C2H8AgN2O4Re (P-1): calculated and measured properties

### Volume
| source | value | notes |
|---|---|---|
| r²SCAN+rVV10 | 10.05 Å³/atom | calculated |
| experiment | 10.48 Å³/atom | 100 K, diffraction |